Simulation summary

Zr2CN [P3m1] | HISS | mean atomic volume 12.4 A^3/atom
Ga2SiTe [I-42d], +2% uniaxial strain along [001] | PBEsol+D3 | mean atomic volume 25.5 A^3/atom
NaSrBa2 [Pmmm, No. 47] | DFT-LDA | mean atomic volume 47.8 A^3/atom
PtTiCuAl3 [Pmm2] | r²SCAN+SOC | mean atomic volume 16.9 A^3/atom
Al2In2SbAs3 [Cm, No. 8] | DFT (PBEsol) | mean atomic volume 26.8 A^3/atom
Pb2Ba [P-3m1, No. 164] | HSE06 hybrid DFT | mean atomic volume 37.9 A^3/atom
Tl2CsI3 [P-3m1, No. 164] | WC | mean atomic volume 45.1 A^3/atom
AuH4WNS4 [I-4, No. 82] | rVV10 | mean atomic volume 16.7 A^3/atom
AlRuBiLaO6 [R3, No. 146], at 12 GPa | r²SCAN+D3(BJ) | mean atomic volume 10.9 A^3/atom
ZrCaO3 [R-3c, No. 167] | DFT-LDA | mean atomic volume 12.7 A^3/atom; vs expt.: ZrCaO3 (Pm-3m): volume = 12.99 Å³/atom (diffraction)
MoV3Si2 [Cmmm, No. 65] | r2SCAN meta-GGA | mean atomic volume 13.3 A^3/atom
K2NaZnF6 [Fm-3m] | rMS-RPBEl | mean atomic volume 15.8 A^3/atom
YCuMnGe2 [I-4m2] | HSE06 hybrid DFT | mean atomic volume 18.0 A^3/atom
rhombohedral perovskite NbKO3, -2% biaxial strain in the (0001) plane | SevenNet-0+D3(BJ) (machine-learned potential) | mean atomic volume 13.0 A^3/atom; vs expt.: unstrained NbKO3 (P4mm): volume = 12.98 Å³/atom (diffraction)
ZrAuCsF6 [C2, No. 5] | PET-MAD-S 1.6 (machine-learned potential) | mean atomic volume 21.9 A^3/atom
PdCuAl2 [P4/mmm] | rMS-RPBEl | mean atomic volume 13.8 A^3/atom
AlBAs2 [P-4m2, No. 115], -3% biaxial strain in the (100) plane | DFT (PBEsol) | mean atomic volume 17.2 A^3/atom
Cu2CaSiS4 [I-42m, No. 121] | HSEsol | mean atomic volume 19.3 A^3/atom
Cs2PbF2At2 [I4/mmm], at 1.5 GPa | DFT-LDA | mean atomic volume 30.5 A^3/atom
CuNiIr [P3m1, No. 156] | DFT (PBEsol) | mean atomic volume 12.2 A^3/atom
YScN2 [C2/m] | BEEF-vdW | mean atomic volume 13.3 A^3/atom
CuAuCa2 [Fm-3m, No. 225] | vdW-DF-cx | mean atomic volume 22.3 A^3/atom
PdGeSe4 [P2/m, No. 10] | optPBE-vdW | mean atomic volume 23.9 A^3/atom
alpha-PbO2-type GeO2 [Pbcn] | HSE06 hybrid DFT | mean atomic volume 9.1 A^3/atom; vs expt.: GeO2 (P42/mnm): volume = 9.20 Å³/atom (diffraction)